[rev-vdW-DF2] Ti₂Ag (space group I4/mmm): ΔHf = -0.07 eV/atom [experimental value: formation enthalpy = -6.901 kJ/mol (powder, direct synthesis calorimetry)]
[r²SCAN] scheelite-type BaWO4 (space group I41/a): theoretical minimum vertical gap between the valence and conduction bands = 5.25 eV
[DFT-LDA] Li₂EuGeS₄ (space group I4̄2m) (remark: in its own antiferromagnetic order): magnetic moment = 0.00 μB per atom
[rVV10] Ba₅Nb₄O₁₅ (space group P3̄m1): ΔHf = -3.17 eV/atom
[r²SCAN+rVV10] Tl₃PS₄ (space group Pnma): cell parameter a = 8.758 Å, length of lattice vector b = 10.754 Å, c = 8.992 Å [experimental value: a = 8.733, b = 10.849, c = 8.959 Å (diffraction, on the paper's own axes)]
[GGA-PBEsol] rock-salt LaTe (space group Fm3̄m): incompressibility = 62 GPa [experimental value: bulk modulus = 60.6 GPa]
[r²SCAN+D3] MnSO4 (space group Cmcm) (remark: D3 may have made this false; in its own antiferromagnetic order): magnetic moment = 0.00 μB per atom
[HSE06, Reuss's bound, as under hydrostatic pressure] alpha-BiB₃O₆ (space group C2): incompressibility = 32 GPa [experimental value: bulk modulus = 38 GPa (high-pressure powder XRD)]
[MS2] SbSeI (space group Pnma): cell parameter a = 8.848 Å, length of lattice vector b = 4.119 Å, c = 10.808 Å [experimental value: a = 8.708, b = 4.131, c = 10.422 Å (on the paper's own axes)]
[BLYP] C14 TiCr₂: incompressibility = 183 GPa [experimental value: bulk modulus = 159 GPa (C14)]
[BEEF-vdW, under hydrostatic pressure] bismuthinite (Bi₂S₃): incompressibility = 17 GPa [experimental value: bulk modulus = 36.6 GPa (pressure-volume equation of state)]
[BEEF-vdW] Zn₂MoO₄(TeO₃) (space group P2₁): ΔHf = -1.57 eV/atom
[BEEF-vdW] cubic CaZrO₃: ΔHf = -3.17 eV/atom [experimental value: CaZrO3 (Pnma): formation enthalpy = -1765.2 kJ/mol (298 K)]
[r²SCAN+D3] CsCl-type TlBr (space group Pm-3m): cell parameter a = 3.962 Å [experimental value: a = 3.97 Å (CsCl type, 298 K)]
[revPBE] B1 GdAs: ΔHf = -1.50 eV/atom [experimental value: formation enthalpy = -74.4 kcal/mol (NaCl structure)]
[r²SCAN, corrected for spin-orbit coupling] YAu3 (space group Pmmn): ΔHf = -0.76 eV/atom
[r²SCAN] FeAl (space group Pm3̄m): C33 = 271 GPa, C44 = 108 GPa, C66 = 146 GPa
[r²SCAN0] GdIn₃ (space group Pm3̄m) (remark: in its own antiferromagnetic order): magnetic moment = 0.00 μB per atom
[HSEsol] CsCl-type CsBr (space group Pm3̄m): V/N = 38.4 Å^3/atom
[rVV10] Pb₂MnO₄ (space group P4̄2₁c) (remark: in its own antiferromagnetic order): magnetic moment = 0.00 μB per atom
[PBE0] Tb₄GaSbS₉ (space group Aea2): V/N = 22.1 Å^3/atom [experimental value: volume = 21.94 Å³/atom (293 K, diffraction)]
[vdW-DF3-opt2] Ti₂GeC MAX phase: cell parameter a = 3.074 Å, c = 12.894 Å [experimental value: a = 3.078, c = 12.934 Å (298 K)]
[PBE+D3] 3C-SiC (space group F-43m) (remark: without LO-TO splitting): maximum zone-center phonon frequency (no LO-TO splitting) = 794 cm-1 [experimental value: highest zone-centre phonon = 797.5 cm⁻¹ (3C (zinc blende), 292 K, FTIR reflectance)]
[QSGW with the vertex] marcasite-type RuP₂ (space group Pnnm), on the r2SCAN structure: theoretical minimum vertical gap between the valence and conduction bands = 1.49 eV
[r²SCAN] LiMnPO4 (space group Pnma): V/N = 10.7 Å^3/atom [experimental value: volume = 10.81 Å³/atom (diffraction)]
[r²SCAN] monoclinic Al₂Mo₃O₁₂: cohesion energy = 5.88 eV/atom
[PBE+D3] hexagonal Pd₂Si: cell parameter a = 6.473 Å, c = 3.444 Å [experimental value: a = 6.493 Å (Fe2P type)]
[SCAN] δ-Y₂S₃: ΔHf = -2.41 eV/atom [experimental value: formation enthalpy = -1180 kJ/mol (298 K)]
[PBE+D3] rock-salt NaBr (space group Fm3̄m) (remark: of the electrons alone, at long wavelengths): optical refractive index = 1.71, birefringence Δn = 0.000 [experimental value: refractive index = 1.6412 (B1, at 589 nm)]
[r²SCAN0] KFeO₂ (space group Pbca) (remark: in its own antiferromagnetic order): magnetic moment = 0.00 μB per atom
[revTPSS] BaB₆ (space group Pm3̄m): theoretical electronic band gap = 0.00 eV
[HSE] AgSbO₃ (space group Fd3̄m), on the r2SCAN structure: theoretical minimum vertical gap between the valence and conduction bands = 2.12 eV [experimental value: band gap = 2.3 eV (powder, spectroscopic ellipsometry)]